formula  space group  system  theory  volume [Å³/atom]  measured
ZnGa2TiO6  #8  spin-unpolarized  r2SCAN meta-GGA  10.4  -
YRhOsS5  #12  -  r2SCAN+rVV10  17.4  -
LaMgSi2  #65  -  r2SCAN meta-GGA  21.7  -
AuInHfF6  #67  -  r2SCAN meta-GGA  16.7  -
CdBeO2  #61  -  r2SCAN meta-GGA  10.1  -
Sc2RhO5  #15  -  r2SCAN meta-GGA  11.2  -
InGeO  #12  -  r2SCAN meta-GGA  21.4  -
Sr3La3CoPd5As6  #157  -  r2SCAN meta-GGA  22.9  -
Ag2ZnSiS4  I-4  -  r2SCANh  20.8  -
Cu3Co3O8  #12  -  r2SCAN+U  9.4  -
Ca2MgFeSi4O12  #5  -  r2SCAN+U  11.2  -
SrNiP2O7  #14  -  r2SCAN+U  12.6  volume 12.49 Å³/atom (diffraction)